Calculated properties

Compound; Space group; System; Method; Remark; Bulk elastic modulus [GPa]; observed
Cr3NbC4; Pm-3m; -; DFT (PBEsol); -; 240; -
Ni2PdIn4; R-3m; -; SevenNet-0 (machine-learned potential); -; 93; -
LuGeSi; Cmcm; -; DFT (PBEsol); -; 88; -
Ta8Cr; I4/mmm; -; DFT (PBEsol); -; 211; -
Al2Ba2O5; P4/mmm; at a pressure of 20 GPa; hybrid DFT (HSE06); -; 222; -
Zn4Pt3; R-3m; -; DFT (PBEsol); -; 160; -
AlBAs2; R3m; -; PET-MAD-S 1.6 (machine-learned potential); -; 92; -
SrLaCu2In12; I4/mmm; -; PET-OMAD-S (machine-learned potential); -; 49; -
TiZrRb4As4; I222; -; DFT (r2SCAN); -; 22; -
NaYBaTe3; Cmcm; -; DFT (PBEsol); -; 34; -
NiMoTi2; P4/mmm; at the lattice parameters of Ti2MoPd; hybrid DFT (HSE06); -; 128; -
AlGa3Zr4; Pmm2; -; PET-OMat-S (machine-learned potential); -; 107; -
ZnTi2N MAX phase; -; -; PET-OMat-S (machine-learned potential); -; 124; -
SnCu2Te3; Imm2; at a pressure of 2 GPa; DFT (PBEsol); -; 64; -
Ba10N4SeS3; P1; -; DFT (r2SCAN); -; 32; -
GaLiS2; I-42d; -; PET-MAD-S 1.6+D3(BJ) (machine-learned potential); -; 49; -
CTe2; Ibam; -; HSE06+D3(BJ); -; 9; -
TaLiO3; Pm-3m; -; DFT (r2SCAN); -; 214; TaLiO3 (R3c): bulk modulus 125.9 GPa (single crystal, 298 K, constant E, Reuss value from measured single-crystal elastic constants)
CrS; P6_3/mmc; -; DFT (PBEsol); not the ground state; 93; -
Mn8Pt; I4/mmm; -; PET-OMat-S (machine-learned potential); -; 94; -
Ca3GeO5; I4/mcm; -; DFT (PBEsol); -; 95; -
Co6TiGe6; P6/mmm; -; DFT (PBEsol); -; 194; -
IrW4MoTa6; Imm2; -; SevenNet-l3i5 (machine-learned potential); -; 256; -
LaAg6Si2; P4/mmm; -; DFT (r2SCAN); -; 97; -
orthorhombic HgO; -; -; rev-vdW-DF2; -; 42; bulk modulus 44 GPa (powder, high-pressure X-ray diffraction)
AgZrGe2; P4/nmm; -; PET-OMat-S (machine-learned potential); -; 97; -
CdHgMgS3; P3m1; -; DFT (PBEsol); -; 60; -
Mo3Rh2Cu3; R32; -; DFT (PBEsol); -; 226; -
MgGeTeO6; P312; -; SevenNet-l3i5 (machine-learned potential); -; 113; -
Zn2TlRbAs2; P-3m1; at the lattice parameters of RbTlZn2Sb2; PET-OMat-S (machine-learned potential); -; 12; -
GaB2NSb2; P3m1; -; DFT (r2SCAN); -; 104; -
Au2PBi; I-42d; -; PET-OMAD-S (machine-learned potential); -; 82; -